Computed values

When the (110) face of NbMo (Fd3̄m) (9.0-Å-thick slab) is calculated with HISS (remark: doubtful: it includes the strain energy of another functional's geometry), the E_surf is 2.90 J m⁻².
We ran HSE06 on W₂CoRh (P1) and found that its theoretical band gap is 0.00 eV.
When Ga_In⁰ (site 2 of 2) in In₂Ga₂SeTe₃ (P3m1) (calculated in a cell of 32 atoms) is calculated with GW (G₀W₀@r2SCAN) (remark: doubtful), the theoretical widest gap in the density of states around E_F is 0.243 eV and the theoretical highest occupied to lowest unoccupied eigenvalue gap is 0.243 eV.
We ran r2SCAN+rVV10 on the (10-11) surface of SrMn2F6 (P-31m) (3.5 Å film) and found that its ionisation energy is 5.09 eV.
We ran r2SCAN on VMoNi₈ (P4/m) and found that its B_0 is 243 GPa.
When Vac_Si⁰ (site 1 of 3) in Ca₂TiPt₃Si₄ (P4̄m2) (pure-element reservoirs, 40-atom supercell) is calculated with TM (remark: doubtful: it includes the strain energy of another functional's geometry), the defect formation enthalpy ΔH_f is 1.70 eV.
We ran r2SCAN on the (112̄0) face of Ba₂AuSi (R3m) (8.9-Å-thick slab) and found that its work function φ is 2.41 eV.
We ran revTPSS on Ba₃ZrRu₂O₉ (P6₃/mmc) (remark: doubtful: it includes the strain energy of another functional's geometry) and found that its formation energy per atom is -2.36 eV/atom.
We ran HSE06 on Rh_Ca⁰ in Ca₂Rh₃P (R3̄m) (pure-element reservoirs, 24-atom supercell) (remark: doubtful: it includes the strain energy of another functional's geometry) and found that its defect formation enthalpy ΔH_f is 2.31 eV.
When As substituting for Ge in VCoGe (F-43m) (1 in 8) is calculated with PBEsol, the ΔE_sub is 0.06 eV.
When the (010) surface of Rb2Au2SeTe (Amm2) (3.5 Å film) is calculated with LDA (remark: doubtful: it includes the strain energy of another functional's geometry), the E_surf is 0.28 J m⁻².
We ran PBEsol on the (110) face of Rh₈Co (I4/mmm) (11.3-Å-thick slab) (remark: not the ground state) and found that its work function φ is 5.19 eV.
We ran r2SCAN on FeCo₄Al₅ (P4/mmm) and found that its DOS near E_F (about ±0.4 eV) is 0.441 states/eV per atom, its spin polarization near E_F is -24.62 % and its largest atomic spin magnetic moment is 0.531 μB.
We ran PBEsol on Pb_Al in CuZn₂AlTe₄ (I4̄2m) (1 out of 5) (remark: doubtful: the k-mesh, or the interpolation on it, may be too coarse) and found that its M_tot per cell is 0.242 μB and its largest atomic spin magnetic moment is 0.021 μB.
When the (0001) face of TiCu₃ (P6₃/mmc) (8.3-Å-thick slab) is calculated with r2SCAN, the DOS near E_F (about ±0.2 eV) is 1.091 states/eV per atom.
We ran HSE06 on Vac_Ti⁰ in TiAu₂Sn (P4/mmm) (pure-element reservoirs, 32-atom supercell) (remark: doubtful: it includes the strain energy of another functional's geometry) and found that its defect formation enthalpy ΔH_f is 1.06 eV.
We ran r2SCAN on CsMnBr3 (P63/mmc) (remark: not the ground state) and found that its formation energy per atom is -1.74 eV/atom.
When a neutral Se-on-Te antisite (site 1 of 2) in W2Se3Te (P3m1) (36-atom cell, from the pure elements) is calculated with r2SCAN+rVV10, the defect formation enthalpy ΔH_f is -0.96 eV.
We ran r2SCAN on La5GaSe4 (I4/m) (remark: doubtful: it includes the strain energy of another functional's geometry) and found that its formation energy per atom is -1.97 eV/atom.
When the (112̄0) face of KCaBiI₆ (P312) (3.9-Å-thick slab) is calculated with HSE06, the ionisation energy is 6.79 eV.
We ran WC on Mn_Cl⁰ in MnN₄H₈Cl₂ (C2/m) (calculated in a cell of 30 atoms) and found that its M_tot per cell is 14 μB and its largest atomic spin magnetic moment is 4.508 μB.
We ran PET-MAD-S 1.6 (machine-learned potential) on Ag2B2SSe3 (C2) and found that its minimum optical phonon frequency ω_min at the Γ point (imaginary modes negative) is 40.09 cm^-1.
We ran PBEsol on the (112̄0) face of BaSrF₂ (R3̄m) (6.6-Å-thick slab) and found that its work function φ is 2.12 eV.
We ran PBEsol on Bi_Te (next to 1 Ti and 2 Zr) in a sheet of Zr₃TiTe₈ (1 out of 24) and found that its work function φ is 4.82 eV.
We ran LDA on As_Si in orthorhombic inverse perovskite Sr₃SiO (1 out of 8) and found that its theoretical widest gap in the density of states around E_F is 0.270 eV and its theoretical highest occupied to lowest unoccupied eigenvalue gap is 0.000 eV. Experimentally, Sr3SiO (Pnma) has an optical gap of 0.84 eV (from a Tauc plot for a direct gap, at room temperature, by diffuse reflectance, on a pressed powder).
We ran optB86b-vdW on W₆AgRh₁₇ (C2) and found that its DOS near E_F (about ±0.4 eV) is 0.726 states/eV per atom.
We ran r2SCAN on Hg₂Mg₃ZnSSe₅ (Cm) and found that its cell volume per atom is 26.1 Å^3/atom.
When Nb₃Au₂ (I4/mmm) is calculated with LDA, the DOS near E_F (about ±0.4 eV) is 0.658 states/eV per atom.
When the (101) face of Ga₂Te₅ (I4/m) (15.4-Å-thick slab) is calculated with N12-SX, the theoretical direct gap E_g,dir is 1.700 eV. Measurements on Ga2Te5 (I4/m) find a smallest direct gap of 1.36 eV (film, optical absorption corrected for scattering).
We ran SCAN on ZrNbW₄ (F4̄3m) and found that its DOS near E_F (about ±0.4 eV) is 0.562 states/eV per atom.
When Sn₃Si₃Ge₈ (Cm) is calculated with PBEsol, the cell volume per atom is 24.5 Å^3/atom.
When the (010) face of GeSi₅ (P2/c) (film thickness: 10.9 Å, termination: H) is calculated with r2SCAN+rVV10, the theoretical band gap is 1.37 eV.